First-principles data

We ran r2SCAN on the tetragonal thallium monosulfide (1 0 1) surface in No. 140 (10.2 Å film) and found that its calculated minimum vertical band gap is 1.521 eV. In experiments on TlS (TlS II, α-NaFeO2 type, R-3m), the optical gap is 1.0 eV (298 K, high-pressure phase retained at ambient pressure, uncertainty 0.1 eV, optical absorption).
When the ordered Ga0.2Al0.8N (1 0 0) surface in No. 82 (7.0 Å film) is calculated with rSCAN, the calculated minimum vertical band gap is 0.912 eV.
We ran v2-sregTM on a (1 0 0)-oriented surface of BiCoO3 (bismuth cobaltite) in No. 62 (10.9 Å film) and found that its calculated minimum vertical band gap is 0.454 eV.
When the GaCd2CuS4 (0 1 0) surface in No. 8 (9.7 Å film) is calculated with EV93, the calculated minimum vertical band gap is 1.065 eV.
When the (010) surface of Al2PSb in Pmc21 (14.2 Å film) is calculated with HSE06, the calculated minimum vertical band gap is 1.100 eV.
When BiCa4Te2Br in No. 139 is calculated with HSE06, the calculated minimum vertical band gap is 1.821 eV.
We ran HSE06 on the (11-20) surface of MgTlO6I in P312 (5.2 Å film) and found that its calculated minimum vertical band gap is 3.154 eV.
When the (11-20) surface of InAl3As2Sb2 in R3m (6.4 Å film) is calculated with HSE06, the calculated minimum vertical band gap is 0.828 eV.
We ran HISS on the InNaSi2O6 pyroxene (0 0 1) surface (7.7 Å film) and found that its calculated minimum vertical band gap is 3.742 eV.
We ran r²SCAN+D3(BJ) on CsSrCl3 in P4/mbm and found that its calculated minimum vertical band gap is 5.948 eV.
We ran HSE06 on the ordered Ga1.5Al0.5Se0.5Te2.5 (0 1 0) surface in No. 8 (8.3 Å film) and found that its calculated minimum vertical band gap is 2.133 eV.
When the ordered Cd0.8Zn0.2S (11-20) surface in No. 160 (8.1 Å film) is calculated with HISS, the calculated minimum vertical band gap is 3.205 eV.
We ran HSE12 on the GaBaLiP2 (1 0 0) surface in No. 12 (5.4 Å film) and found that its calculated minimum vertical band gap is 1.929 eV.
When the (010) surface of AgGaO2 in Pna21 (14.2 Å film) is calculated with HSE06, the calculated minimum vertical band gap is 1.933 eV. Experiment gives bulk AgGaO2 (Pna21) a band gap of 2.19 eV (powder).
We ran HSE06 on the AlHg2KS4 (0 1 0) surface in No. 23 (11.2 Å film) and found that its calculated minimum vertical band gap is 3.038 eV.
We ran SOGGA on the ordered In0.6Ga0.4As0.4Sb0.6 (11-20) surface in No. 160 (8.8 Å film) and found that its calculated minimum vertical band gap is 0.803 eV.